Calculated properties

rSCAN run on ordered Ba0.5Sr0.5TiO3 in No. 99, +3% biaxial strain in the (001) plane finished: energy relative to the unstrained cell = 21.59 meV/atom, mean in-plane stress, positive in tension = 9.372 GPa
rev-vdW-DF2 run on AlB2N3 in No. 12 finished: lattice constant a = 13.52 Å, lattice constant b = 2.663 Å, lattice constant c = 8.354 Å, density = 2.422 g/cm³, mean distance to the nearest neighbour = 1.499 Å, β of the conventional cell = 124.3 °
PBE run on VHfCN in P4/mmm finished: bulk modulus = 254 GPa
LDA run on ordered Mg0.2Hg0.8O in No. 160 (remark: without LO-TO splitting) finished: top optical phonon = 615 cm-1
PET-MAD-S 1.6 (machine-learned potential) run on Li2PdGa in F-43m (remark: without LO-TO splitting) finished: top optical phonon = 421 cm-1
optB86b-vdW+U run on CdSnO2 in No. 99 finished: volume = 17.1 Å³/atom
PBEsol run on LiAu in No. 194, on the lattice of AuSn finished: density of states within about 0.2 eV of the Fermi level = 0.286 states/eV per atom, mean Fermi velocity = 7.911 10⁵ m/s
HSE06@PBE run on In3GaAl2N6 in P3m1, -3% uniaxial strain along [0001], other dimensions held finished: calculated band gap = 1.37 eV
PBE run on gamma′-Fe4C in Pm-3m, +1.5% uniaxial strain along [111] finished: volume = 10.8 Å³/atom
PBE+D3(BJ) run on ordered ReS1.5Se0.5 in No. 156 finished: density of states within about 0.2 eV of the Fermi level = 0.791 states/eV per atom
LDA run on tetragonal strontium hafnate in No. 140, -1.5% biaxial strain in the (001) plane finished: calculated band gap = 4.15 eV; vs expt.: unstrained SrHfO3 (cubic perovskite, Pm-3m): band gap 6.1 eV
PBE+U run on HfGd2O5 in No. 63 finished: net moment = 0.00 μB/atom
LDA run on ordered Ga0.5In0.5N in No. 156 (remark: without LO-TO splitting) finished: top optical phonon = 701 cm-1
mBJ run on wurtzite zinc selenide, -0.5% uniaxial strain along [0001] finished: calculated smallest direct gap = 2.959 eV; vs expt.: unstrained ZnSe (wurtzite, P63mc): band gap 2.8 eV (0 K, direct)
SCAN run on Bi5SbSe4Te5 in No. 8 finished: calculated smallest direct gap = 0.181 eV
r2SCAN run on CsCl-type LiPd in No. 221, -1% biaxial strain in the (001) plane finished: lowest optical phonon at the zone centre (negative if imaginary) = 384.9 cm⁻¹
LDA run on MoTi2GeSi5 in No. 8 finished: density of states within about 0.2 eV of the Fermi level = 0.420 states/eV per atom
PBEsol run on Ag2S (silver sulfide) in No. 63, -2.4% biaxial strain in the (100) plane (remark: without LO-TO splitting) finished: top optical phonon = 289 cm-1
PBE run on CrB-type strontium monosilicide finished: lattice constant a = 4.816 Å, lattice constant b = 11.40 Å, lattice constant c = 4.048 Å, density = 3.459 g/cm³, mean distance to the nearest neighbour = 2.877 Å; vs expt.: a = 4.83, b = 11.33, c = 4.04 Å (diffraction, on the paper's own axes), density 3.47 g/cm³ (CrB type (CaSi isotype), single crystal, X-ray density)
PET-OMat-S (machine-learned potential) run on W3AlC2 in P63/mmc finished: elastic constant C44 = 117.9 GPa
PET-OMat-S (machine-learned potential) run on CoFe3B2 in No. 42, -0.8% biaxial strain in the (010) plane finished: volume = 8.9 Å³/atom
PBE run on Sc5In2N7 in R-3m, +2.25% biaxial strain in the (0001) plane finished: volume = 12.4 Å³/atom
PBE run on Cd3Zn3S5Se in Pmm2, at 12 GPa (remark: doubtful) finished: density of states within about 0.4 eV of the Fermi level = 0.101 states/eV per atom
PBE run on ordered In0.5Al0.5N in No. 31, at 4.5 GPa finished: longest distance from In to its first shell of neighbours = 2.175 Å, change in volume = -2.772 %
PBE run on ordered In0.5Ga0.25Al0.25N in No. 7 finished: calculated band gap = 0.77 eV
PET-OMAD-S (machine-learned potential) run on Nb3W in No. 51 (remark: without LO-TO splitting) finished: top optical phonon = 237 cm-1
PBEsol run on Bi3La2Ba3 in No. 115, on the lattice of Ba3Ca2Bi3 finished: density of states within about 0.2 eV of the Fermi level = 1.270 states/eV per atom
MACE-MPA-0 (machine-learned potential) run on Ir3Ru4Re in No. 156 finished: volume = 14.2 Å³/atom
PBE run on Ca2Y2CBi2 in No. 187 (remark: doubtful) finished: density of states within about 0.2 eV of the Fermi level = 0.131 states/eV per atom
PET-OMat-S (machine-learned potential) run on A-type lutetium oxide, +1.5% biaxial strain in the (0001) plane (remark: without LO-TO splitting) finished: top optical phonon = 505 cm-1; vs expt.: unstrained Lu2O3 (Ia-3): highest zone-centre phonon 612 cm⁻¹ (Raman)
PBE run on AuLiS in No. 70 finished: calculated band gap = 1.56 eV
rev-vdW-DF2 run on MoNbSe4 in No. 8 finished: volume = 21.5 Å³/atom